chromium disilicide (space group Fddd) by SevenNet-0 (machine-learned potential) → shear modulus (VRH average) 64.47 GPa, polycrystalline Young's modulus (Hill) 173.5 GPa, νH 0.345, polycrystalline longitudinal sound velocity 7.375 km s⁻¹, isotropic aggregate VS 3.584 km s⁻¹, elastic Debye temperature θD 524.7 K [experiment: CrSi2 (P6222): shear modulus = 153.3 GPa (single crystal), Young's modulus = 347 GPa, Poisson's ratio = 0.16 (single crystal), Debye temperature = 793 K (single crystal, from elastic constants, from the single-crystal elastic constants of Nakamura)]
LuMgF5 (space group C2/c) by PET-OMat-S (machine-learned potential) → shear modulus (VRH average) 40.64 GPa, polycrystalline Young's modulus (Hill) 105.6 GPa, νH 0.299, polycrystalline longitudinal sound velocity 5.309 km s⁻¹, isotropic aggregate VS 2.843 km s⁻¹, elastic Debye temperature θD 393.3 K